Calculated properties

| compound | symmetry | case | functional | remark | result | experiment |
|---|---|---|---|---|---|---|
| TiMnCu2S2Se2 | Fmm2, no. 42 | - | HSE | not the ground state | net spin moment 0.62 μB/atom | - |
| Ca2BaPSb | P4mm, no. 99 | - | r²SCAN | - | formation energy per atom -1.24 eV/atom | - |
| α-bismuth oxide | P21/c, no. 14 | -0.8% biaxial strain in the (001) plane | r²SCAN | - | a-axis length 5.821 Å; unit-cell edge length b 8.158 Å; c lattice constant 7.526 Å; mass per unit volume 9.378 g/cc; average nearest-neighbour interatomic distance 2.150 Å; shortest bond length from Bi to its first coordination sphere 2.127 Å | Bi2O3 (alpha, monoclinic, P21/c): a = 5.849, b = 8.164, c = 7.504 Å (300 K, synchrotron powder XRD, on the paper's own axes); unstrained Bi2O3 (α (bismite), P21/c): density = 9.371 g/cm³ (298 K, X-ray density) |
| Cs2TiSe3 | Cmcm | +1% biaxial strain in the (010) plane | r²SCAN | - | calculated lowest direct bandgap 1.312 eV | - |